Compound	Symmetry	Case	Method	Remark	Result	experiment
V3Al	P4/mmm	biaxially strained by -2.4% in the (100) plane	AM05	-	electronic density of states near the Fermi level (within about 0.2 eV) 0.782 states/eV per atom; average Fermi velocity 2.648 10⁵ m/s; strain energy per atom 13.72 meV/atom; mean in-plane normal stress in the tension-positive convention -6.667 GPa	-
W2CSe2	R-3m	-	rev-vdW-DF2	-	calculated band gap Eg 0.00 eV	-
Al5As4Sb	R3m	on the lattice of Ga5As4Sb	HISS+SOC	-	calculated minimum vertical band gap 1.845 eV	-
MgAg2TiS4	I-4	-	r²SCAN+D3(BJ)-ATM	-	lowest zone-centre optic mode frequency (negative when imaginary) 31.53 cm-1; mean clamped-ion dielectric constant 6.661; n_avg (long-wavelength limit, mean over directions) 2.581	-
K2HfF4BrCl	Cm	at 6 GPa	PBEsol	-	mean atomic volume 17.4 Å^3/atom	-
ScLiZnAl	F-43m	-	rSCAN	-	calculated band gap Eg 0.00 eV	-
MgSc2In	P4/mmm	-	LAK	-	electronic density of states near the Fermi level (within about 0.2 eV) 0.747 states/eV per atom; average Fermi velocity 3.050 10⁵ m/s	-
Nb2WZn	P4/mmm	-	r2SCAN	without LO-TO splitting	maximum zone-center phonon frequency (no LO-TO splitting) 229 cm-1	-
Al2CO	I-42d	+1% uniaxial deformation along [100]	PBEsol	-	lowest zone-centre optic mode frequency (negative when imaginary) 263.6 cm-1; orientation-averaged phonon thermal conductivity at room temperature 42.01 W m-1 K-1; lattice thermal conductivity κ⊥ (normal to c) at room temperature 39.94 W m-1 K-1; κL along the c axis at room temperature 46.15 W m-1 K-1; mean phonon thermal conductivity κph at room temperature, excluding phonon-isotope scattering 42.07 W m-1 K-1	-
Mg2InSbO6	R3	-	r2SCAN	-	lattice parameter a 5.248 angstrom; c-axis length 14.10 angstrom; density ρ 5.647 g/cm^3; nearest-neighbor distance averaged over all atoms 2.015 angstrom	Mg2InSbO6 (rhombohedral Mg3TeO6 type, R-3): density = 5.43 g/cm³ (X-ray density)
CoAl4	R-3m	-	optPBE-vdW	-	total magnetic moment per atom 0.11 μB/atom	-
Nb4AlSiC2	P-6m2	-	r2SCAN	-	calculated band gap Eg 0.00 eV	-
Nb3Pd2	I4/mmm	-	HSEsol	without LO-TO splitting	maximum zone-center phonon frequency (no LO-TO splitting) 249 cm-1	-
A15 V3Si	Pm-3n	-3% uniaxial strain along [110]	HSE06	-	calculated band gap Eg 0.00 eV	unstrained V3Si (Pm-3n): band gap = 0 eV (a metal, no gap)
Ga2AsSb	I-42d	-	HSE12	-	mean atomic volume 25.6 Å^3/atom	-
RbF2	I4/mmm	+2% uniaxial strain along [100]	MS-PBEl	-	mean atomic volume 21.7 Å^3/atom	-
NaLi2MoF6	R-3	+1.5% uniaxial deformation along [0001]	PBEsol	-	lowest zone-centre optic mode frequency (negative when imaginary) 108.6 cm-1	-
Cu5In	P-62m	-	PBEsol	-	lowest zone-centre optic mode frequency (negative when imaginary) 105.6 cm-1	-
BiTaO4	C2	-	r²SCAN+SOC	-	mean atomic volume 15.3 Å^3/atom	BiTaO4 (Pnna): volume = 13.72 Å³/atom (diffraction)
Zr3RhAl3Sn2	P-62m	-	r²SCAN+D3(BJ)	-	electronic density of states near the Fermi level (within about 0.2 eV) 0.791 states/eV per atom	-
AgInTe2	I-42d	-	r2SCAN	-	stiffness matrix element C33 53.30 GPa; stiffness matrix element C44 20.12 GPa; Voigt-Reuss-Hill Poisson ratio ν_VRH 0.353; polycrystalline longitudinal elastic wave velocity vl 3.290 km/s; shear sound speed (polycrystalline) 1.567 km/s; ΘD (elastic) 161.9 K	longitudinal speed of sound = 3.159 km/s (diamond-like, ceramic, ultrasonic resonance interference), transverse speed of sound = 1.504 km/s (polycrystal, 295 K, ultrasonic pulse-echo), Debye temperature = 156 K (chalcopyrite, calorimetric, 0 K value, low-temperature specific heat)
AlBNP	Pmc2_1	-	r2SCAN	-	polycrystalline shear modulus in the Voigt-Reuss-Hill approximation 95.88 GPa; E_VRH 242.8 GPa; Voigt-Reuss-Hill Poisson ratio ν_VRH 0.266; polycrystalline longitudinal elastic wave velocity vl 10.06 km/s; shear sound speed (polycrystalline) 5.678 km/s	-
Mo5PtAl2	P-4m2	on the lattice of Mo5CuAl2	r²SCAN-L	-	electronic density of states near the Fermi level (within about 0.2 eV) 0.742 states/eV per atom	-
Rb2Cd2F4BrCl	I4mm	-	PBEsol	-	static εr 5.6	-